Crystal	Symmetry	System	Theory	Remark	Result	measured
GaO	Imm2	temperature: 300	Boltzmann equation in r2SCAN	-	average lattice thermal conductivity at 300 K from the Boltzmann transport equation with r2SCAN 32.25 W/(m·K); lattice thermal conductivity along the least conductive direction at 300 K (r2SCAN) 22.35 W/(m·K); ratio of the largest to the smallest principal lattice thermal conductivity at 300 K calculated with r2SCAN 1.9; average frequency-normalised phonon broadening at 300 K at the r2SCAN level 0.8 %; r2SCAN BTE coherent share of κ_lat at 300 K 0.00 %	-
Cs₂AgAl₃Te₆	C2/c	temperature: 300	Boltzmann equation in r2SCAN	-	average lattice thermal conductivity at 300 K from the Boltzmann transport equation with r2SCAN 0.47 W/(m·K); lowest directional κL at 300 K (r2SCAN, phonon BTE) 0.25 W/(m·K); ratio of largest to smallest principal lattice thermal conductivity at 300 K from the phonon Boltzmann equation at the r²SCAN level 2.40; average frequency-normalised phonon broadening at 300 K at the r2SCAN level 2.5 %; off-diagonal share of κ_lat at 300 K with the r2SCAN meta-GGA 26 %	-
ScAsS₃	Pnma	temperature: 300	Boltzmann equation in r2SCAN+rVV10	-	average lattice thermal conductivity at 300 K from the Boltzmann transport equation with r2SCAN 4.74 W/(m·K); lowest directional κL at 300 K (r2SCAN+vdW) 1.97 W/(m·K); maximum-to-minimum directional phonon thermal conductivity ratio at 300 K from vdW-corrected r²SCAN 4.6; mean relative phonon linewidth at 300 K (dispersion-corrected r2SCAN) 2.1 %; r2SCAN BTE coherent share of κ_lat at 300 K 4.76 %	-
KGeB₃	R3̄m	temperature: 300	Boltzmann equation in r2SCAN	-	average lattice thermal conductivity at 300 K from the Boltzmann transport equation with r2SCAN 26.72 W/(m·K); lattice thermal conductivity along the least conductive direction at 300 K (r2SCAN) 15.4 W/(m·K); ratio of largest to smallest principal lattice thermal conductivity at 300 K from the phonon Boltzmann equation at the r²SCAN level 2.10; mean relative phonon linewidth at 300 K (BTE, r2SCAN) 0.48 %; r2SCAN BTE coherent share of κ_lat at 300 K 0.62 %	-
MgCdSb₄	F222	temperature: 300	Boltzmann equation in r2SCAN+rVV10	-	average lattice thermal conductivity at 300 K from the Boltzmann transport equation with r2SCAN 2.38 W/(m·K); lowest directional κL at 300 K (r2SCAN, phonon BTE) 1.68 W/(m·K); ratio of largest to smallest principal lattice thermal conductivity at 300 K from the phonon Boltzmann equation at the r²SCAN level 1.74; mean relative phonon linewidth at 300 K (BTE, r2SCAN) 1.54 %; r2SCAN BTE coherent share of κ_lat at 300 K 2.27 %	-
Cs₃AlO₃	P2₁/c	temperature: 300	Boltzmann equation in r2SCAN	-	average lattice thermal conductivity at 300 K from the Boltzmann transport equation with r2SCAN 0.51 W/(m·K); lowest directional κL at 300 K (r2SCAN, phonon BTE) 0.41 W/(m·K); ratio of largest to smallest principal lattice thermal conductivity at 300 K from the phonon Boltzmann equation at the r²SCAN level 1.57; average frequency-normalised phonon broadening at 300 K at the r2SCAN level 5.9 %; off-diagonal share of κ_lat at 300 K with the r2SCAN meta-GGA 41 %	-
GaSnSbO₆	P4₂nm	temperature: 300	Boltzmann equation in r2SCAN	-	average lattice thermal conductivity at 300 K from the Boltzmann transport equation with r2SCAN 24.57 W/(m·K); lattice thermal conductivity along the least conductive direction at 300 K (r2SCAN) 22.9 W/(m·K); ratio of largest to smallest principal lattice thermal conductivity at 300 K from the phonon Boltzmann equation at the r²SCAN level 1.22; mean relative phonon linewidth at 300 K (BTE, r2SCAN) 1.00 %; r2SCAN BTE coherent share of κ_lat at 300 K 1.89 %	-
BS	P63/mmc	temperature: 300	Boltzmann equation in r2SCAN+rVV10	-	average lattice thermal conductivity at 300 K from the Boltzmann transport equation with r2SCAN 162.15 W/(m·K); mean relative phonon linewidth at 300 K (dispersion-corrected r2SCAN) 0.3 %; r2SCAN BTE coherent share of κ_lat at 300 K 0.04 %	-
CeHfSbO₆	P312	temperature: 300	Boltzmann equation in r2SCAN	without scattering by spins	average lattice thermal conductivity at 300 K from the Boltzmann transport equation with r2SCAN 7.25 W/(m·K); lattice thermal conductivity along the least conductive direction at 300 K (r2SCAN) 5.70 W/(m·K); ratio of largest to smallest principal lattice thermal conductivity at 300 K from the phonon Boltzmann equation at the r²SCAN level 1.41	-
InSnTaO₆	P321	temperature: 300	Boltzmann equation in r2SCAN	-	average lattice thermal conductivity at 300 K from the Boltzmann transport equation with r2SCAN 7.77 W/(m·K); lattice thermal conductivity along the least conductive direction at 300 K (r2SCAN) 7.60 W/(m·K); ratio of largest to smallest principal lattice thermal conductivity at 300 K from the phonon Boltzmann equation at the r²SCAN level 1.04; mean relative phonon linewidth at 300 K (BTE, r2SCAN) 1.45 %; r2SCAN BTE coherent share of κ_lat at 300 K 5.90 %	-
Zn₂SbAs	P2₁2₁2₁	temperature: 300	Boltzmann equation in r2SCAN+rVV10	-	average lattice thermal conductivity at 300 K from the Boltzmann transport equation with r2SCAN 2.15 W/(m·K); lowest directional κL at 300 K (r2SCAN, phonon BTE) 1.95 W/(m·K); ratio of largest to smallest principal lattice thermal conductivity at 300 K from the phonon Boltzmann equation at the r²SCAN level 1.18; mean relative phonon linewidth at 300 K (BTE, r2SCAN) 4.20 %; r2SCAN BTE coherent share of κ_lat at 300 K 9.00 %	-
ZnGa₂GeN₄	I4̄2m	temperature: 300, grain: 20	Boltzmann equation in r2SCAN	-	average lattice thermal conductivity at 300 K from the Boltzmann transport equation with r2SCAN 88.60 W/(m·K); lowest directional κL at 300 K (r2SCAN, phonon BTE) 86.96 W/(m·K); ratio of largest to smallest principal lattice thermal conductivity at 300 K from the phonon Boltzmann equation at the r²SCAN level 1.06; mean relative phonon linewidth at 300 K (BTE, r2SCAN) 0.39 %; r2SCAN BTE coherent share of κ_lat at 300 K 0.20 %; average lattice thermal conductivity at 300 K for a grain size of 20 nm (r2SCAN) 11.1 W/(m·K)	-
CaO	P6₃/mmc	temperature: 300, grain: 20	Boltzmann equation in r2SCAN	-	average lattice thermal conductivity at 300 K from the Boltzmann transport equation with r2SCAN 43.00 W/(m·K); lowest directional κL at 300 K (r2SCAN, phonon BTE) 32.25 W/(m·K); ratio of largest to smallest principal lattice thermal conductivity at 300 K from the phonon Boltzmann equation at the r²SCAN level 2.00; mean relative phonon linewidth at 300 K (BTE, r2SCAN) 1.12 %; r2SCAN BTE coherent share of κ_lat at 300 K 0.37 %; average lattice thermal conductivity at 300 K for a grain size of 20 nm (r2SCAN) 11.4 W/(m·K)	CaO (Fm-3m): thermal conductivity = 30 W/(m K) (300 K)
calcite-type GaBO3	R-3c	temperature: 300, grain: 20	Boltzmann equation in r2SCAN	-	average lattice thermal conductivity at 300 K from the Boltzmann transport equation with r2SCAN 17.11 W/(m·K); lowest directional κL at 300 K (r2SCAN, phonon BTE) 16.91 W/(m·K); ratio of largest to smallest principal lattice thermal conductivity at 300 K from the phonon Boltzmann equation at the r²SCAN level 1.04; mean relative phonon linewidth at 300 K (BTE, r2SCAN) 1.09 %; r2SCAN BTE coherent share of κ_lat at 300 K 2.10 %; average lattice thermal conductivity at 300 K for a grain size of 20 nm (r2SCAN) 6.8 W/(m·K)	-
Mo₂SiSe₄S₂	P3̄m1	temperature: 300	Boltzmann equation in r2SCAN+rVV10	-	average lattice thermal conductivity at 300 K from the Boltzmann transport equation with r2SCAN 30.12 W/(m·K); lowest directional κL at 300 K (r2SCAN, phonon BTE) 1.10 W/(m·K); maximum-to-minimum directional phonon thermal conductivity ratio at 300 K from vdW-corrected r²SCAN 40.5; mean relative phonon linewidth at 300 K (dispersion-corrected r2SCAN) 0.5 %; r2SCAN BTE coherent share of κ_lat at 300 K 0.36 %	-
chalcopyrite CdSiSb₂	-	temperature: 300	Boltzmann equation in r2SCAN	-	average lattice thermal conductivity at 300 K from the Boltzmann transport equation with r2SCAN 6.12 W/(m·K); lowest directional κL at 300 K (r2SCAN, phonon BTE) 5.75 W/(m·K); ratio of largest to smallest principal lattice thermal conductivity at 300 K from the phonon Boltzmann equation at the r²SCAN level 1.10; mean relative phonon linewidth at 300 K (BTE, r2SCAN) 0.93 %; r2SCAN BTE coherent share of κ_lat at 300 K 1.62 %	-
Al₃SbTe₃	Pmm2	temperature: 300	Boltzmann equation in r2SCAN+rVV10	-	average lattice thermal conductivity at 300 K from the Boltzmann transport equation with r2SCAN 6.93 W/(m·K); lowest directional κL at 300 K (r2SCAN+vdW) 4.70 W/(m·K); maximum-to-minimum directional phonon thermal conductivity ratio at 300 K from vdW-corrected r²SCAN 2.3; mean relative phonon linewidth at 300 K (dispersion-corrected r2SCAN) 0.6 %; r2SCAN BTE coherent share of κ_lat at 300 K 1.00 %	-
NaAuO2	C2/m	temperature: 300	Boltzmann equation in r2SCAN	-	average lattice thermal conductivity at 300 K from the Boltzmann transport equation with r2SCAN 17.88 W/(m·K); lattice thermal conductivity along the least conductive direction at 300 K (r2SCAN) 3.73 W/(m·K); ratio of the largest to the smallest principal lattice thermal conductivity at 300 K calculated with r2SCAN 11.8; average frequency-normalised phonon broadening at 300 K at the r2SCAN level 2.5 %; r2SCAN BTE coherent share of κ_lat at 300 K 1.01 %	-
InAs	Pbam	temperature: 300, grain: 50	Boltzmann equation in r2SCAN+rVV10	-	average lattice thermal conductivity at 300 K from the Boltzmann transport equation with r2SCAN 9.61 W/(m·K); lowest directional κL at 300 K (r2SCAN, phonon BTE) 7.26 W/(m·K); ratio of largest to smallest principal lattice thermal conductivity at 300 K from the phonon Boltzmann equation at the r²SCAN level 1.70; mean relative phonon linewidth at 300 K (BTE, r2SCAN) 1.07 %; r2SCAN BTE coherent share of κ_lat at 300 K 2.53 %; average lattice thermal conductivity at 300 K for a grain size of 50 nm (r2SCAN+rVV10) 3.3 W/(m·K)	InAs (F-43m): thermal conductivity = 0.26 W/(cm K) (300 K)
Be₂SiO₄	I4̄2d	temperature: 300, grain: 20	Boltzmann equation in r2SCAN	-	average lattice thermal conductivity at 300 K from the Boltzmann transport equation with r2SCAN 85.19 W/(m·K); lowest directional κL at 300 K (r2SCAN, phonon BTE) 84.32 W/(m·K); ratio of largest to smallest principal lattice thermal conductivity at 300 K from the phonon Boltzmann equation at the r²SCAN level 1.02; mean relative phonon linewidth at 300 K (BTE, r2SCAN) 0.30 %; r2SCAN BTE coherent share of κ_lat at 300 K 1.00 %; average lattice thermal conductivity at 300 K for a grain size of 20 nm (r2SCAN) 18.1 W/(m·K)	-
K₄Sr₂₈Sn₁₁Bi₂₈	P23	temperature: 300	Boltzmann equation in r2SCAN+rVV10	-	average lattice thermal conductivity at 300 K from the Boltzmann transport equation with r2SCAN 0.29 W/(m·K); lowest directional κL at 300 K (r2SCAN, phonon BTE) 0.29 W/(m·K); ratio of largest to smallest principal lattice thermal conductivity at 300 K from the phonon Boltzmann equation at the r²SCAN level 1.00; mean relative phonon linewidth at 300 K (dispersion-corrected r2SCAN) 4.4 %; coherence fraction κC/(κP + κC) at 300 K in vdW-corrected r2SCAN 49 %	-
Dy₂O₂Se	P3̄m1	temperature: 300	Boltzmann equation in r2SCAN	-	average lattice thermal conductivity at 300 K from the Boltzmann transport equation with r2SCAN 15.23 W/(m·K); ratio of largest to smallest principal lattice thermal conductivity at 300 K from the phonon Boltzmann equation at the r²SCAN level 1.65; mean relative phonon linewidth at 300 K (BTE, r2SCAN) 1.00 %; r2SCAN BTE coherent share of κ_lat at 300 K 1.00 %	-
Mg₃HgTe₄	P4̄m2	temperature: 300	Boltzmann equation in r2SCAN+rVV10	-	average lattice thermal conductivity at 300 K from the Boltzmann transport equation with r2SCAN 1.69 W/(m·K); lowest directional κL at 300 K (r2SCAN, phonon BTE) 0.91 W/(m·K); ratio of largest to smallest principal lattice thermal conductivity at 300 K from the phonon Boltzmann equation at the r²SCAN level 2.28; mean relative phonon linewidth at 300 K (dispersion-corrected r2SCAN) 2.9 %; r2SCAN BTE coherent share of κ_lat at 300 K 3.84 %	-
Ag2PdO3	R3c	temperature: 300	Boltzmann equation in r2SCAN	-	average lattice thermal conductivity at 300 K from the Boltzmann transport equation with r2SCAN 2.68 W/(m·K); lowest directional κL at 300 K (r2SCAN, phonon BTE) 2.62 W/(m·K); ratio of largest to smallest principal lattice thermal conductivity at 300 K from the phonon Boltzmann equation at the r²SCAN level 1.07; mean relative phonon linewidth at 300 K (BTE, r2SCAN) 1.97 %; r2SCAN BTE coherent share of κ_lat at 300 K 10.34 %	-
MnGeO₄	Cmmm	temperature: 300	Boltzmann equation in r2SCAN	without scattering by spins	average lattice thermal conductivity at 300 K from the Boltzmann transport equation with r2SCAN 45.35 W/(m·K); lattice thermal conductivity along the least conductive direction at 300 K (r2SCAN) 31.1 W/(m·K); ratio of largest to smallest principal lattice thermal conductivity at 300 K from the phonon Boltzmann equation at the r²SCAN level 2.11	-
4H-SiC	-	temperature: 300	Boltzmann equation in r2SCAN	-	average lattice thermal conductivity at 300 K from the Boltzmann transport equation with r2SCAN 395.66 W/(m·K); lattice thermal conductivity along the least conductive direction at 300 K (r2SCAN) 335 W/(m·K); ratio of largest to smallest principal lattice thermal conductivity at 300 K from the phonon Boltzmann equation at the r²SCAN level 1.27; mean relative phonon linewidth at 300 K (BTE, r2SCAN) 0.13 %; r2SCAN BTE coherent share of κ_lat at 300 K 0.09 %	thermal conductivity = 5 W/(cm K) (4H)
Cu3Au3Ta2Te8	R3m	temperature: 300	Boltzmann equation in r2SCAN+rVV10	-	average lattice thermal conductivity at 300 K from the Boltzmann transport equation with r2SCAN 1.98 W/(m·K); lowest directional κL at 300 K (r2SCAN, phonon BTE) 1.95 W/(m·K); ratio of largest to smallest principal lattice thermal conductivity at 300 K from the phonon Boltzmann equation at the r²SCAN level 1.03; mean relative phonon linewidth at 300 K (BTE, r2SCAN) 2.24 %; r2SCAN BTE coherent share of κ_lat at 300 K 2.74 %	-
NaCa₂ScO₄	Cmmm	temperature: 300, grain: 20	Boltzmann equation in r2SCAN	-	average lattice thermal conductivity at 300 K from the Boltzmann transport equation with r2SCAN 10.47 W/(m·K); lowest directional κL at 300 K (r2SCAN, phonon BTE) 9.30 W/(m·K); ratio of largest to smallest principal lattice thermal conductivity at 300 K from the phonon Boltzmann equation at the r²SCAN level 1.33; mean relative phonon linewidth at 300 K (BTE, r2SCAN) 1.87 %; r2SCAN BTE coherent share of κ_lat at 300 K 4.01 %; average lattice thermal conductivity at 300 K for a grain size of 20 nm (r2SCAN) 4.5 W/(m·K)	-
chalcopyrite MgSiN₂	-	temperature: 300, grain: 20	Boltzmann equation in r2SCAN+rVV10	-	average lattice thermal conductivity at 300 K from the Boltzmann transport equation with r2SCAN 64.63 W/(m·K); lowest directional κL at 300 K (r2SCAN, phonon BTE) 59.51 W/(m·K); ratio of largest to smallest principal lattice thermal conductivity at 300 K from the phonon Boltzmann equation at the r²SCAN level 1.13; mean relative phonon linewidth at 300 K (BTE, r2SCAN) 0.36 %; r2SCAN BTE coherent share of κ_lat at 300 K 0.53 %; average lattice thermal conductivity at 300 K for a grain size of 20 nm (r2SCAN+rVV10) 14.0 W/(m·K)	MgSiN2 (Pna21): thermal conductivity = 23 W/(m K) (polycrystal, 300 K)
TlSrSb3Si2O13	P-31m	temperature: 300	Boltzmann equation in r2SCAN+rVV10	-	average lattice thermal conductivity at 300 K from the Boltzmann transport equation with r2SCAN 7.13 W/(m·K); mean relative phonon linewidth at 300 K (BTE, r2SCAN) 1.20 %; r2SCAN BTE coherent share of κ_lat at 300 K 8.00 %	-
NiW₂Se₄Cl₂	P3̄m1	temperature: 300	Boltzmann equation in r2SCAN+rVV10	without scattering by spins	average lattice thermal conductivity at 300 K from the Boltzmann transport equation with r2SCAN 27.95 W/(m·K); lowest directional κL at 300 K (r2SCAN, phonon BTE) 0.70 W/(m·K); maximum-to-minimum directional phonon thermal conductivity ratio at 300 K from vdW-corrected r²SCAN 59.2	-
Al2GeSe	P-4m2	temperature: 300, grain: 20	Boltzmann equation in r2SCAN+rVV10	-	average lattice thermal conductivity at 300 K from the Boltzmann transport equation with r2SCAN 24.44 W/(m·K); lowest directional κL at 300 K (r2SCAN, phonon BTE) 23.09 W/(m·K); ratio of largest to smallest principal lattice thermal conductivity at 300 K from the phonon Boltzmann equation at the r²SCAN level 1.09; mean relative phonon linewidth at 300 K (BTE, r2SCAN) 0.90 %; r2SCAN BTE coherent share of κ_lat at 300 K 0.21 %; average lattice thermal conductivity at 300 K for a grain size of 20 nm (r2SCAN+rVV10) 5.19 W/(m·K)	-